First-principles data

HISS gives GaZnNiRu (F-43m, cubic) an atomic volume of 12.5 Å3/atom. DFT (LDA) predicts that RbSrH2F (P4/mmm) has an atomic volume of 20.2 Å3/atom. DFT (PBEsol) gives InRh₂Mg (Fm-3m, cubic) an atomic volume of 15.4 Å3/atom. When CaTiO3 (Pnma) is measured, the volume is 11.18 Å³/atom (diffraction). rigid-ion Morse (force field) gives CaTiO3 (Imma) an atomic volume of 11.3 Å3/atom. OFR2 gives InSnBi (F-43m) an atomic volume of 31.3 Å3/atom. PET-OMat-S (machine-learned potential) predicts that RbLiCl2 (P4/nmm) has an atomic volume of 27.1 Å3/atom. optB88-vdW predicts that NbTiGe2 (P2/m) has an atomic volume of 16.9 Å3/atom. DFT (r2SCAN) gives TlSbTeO₆ (P312, trigonal) (+1% biaxial strain in the (0001) plane) an atomic volume of 16.9 Å3/atom. DFT (PBEsol) predicts that RhLa₂CaSr (P4/mmm, tetragonal) has an atomic volume of 36.1 Å3/atom. PET-OMat-S (machine-learned potential) predicts that PtB3 (P-6m2) has an atomic volume of 8.9 Å3/atom. hybrid DFT (HSE06) predicts that PdTl2Cl6 (Fm-3m) has an atomic volume of 27.7 Å3/atom. hybrid DFT (HSE06) predicts that GaZnSc₂ (Fm-3m, cubic) has an atomic volume of 18.7 Å3/atom.